Measurements on CrB2 (P6/mmm) find a formation enthalpy of -119.4 kJ/mol (298 K, solute-solvent drop calorimetry). Calculations on AlB2-type CrB2 with OFR2 yield a ΔHf of -0.3 eV atom⁻¹.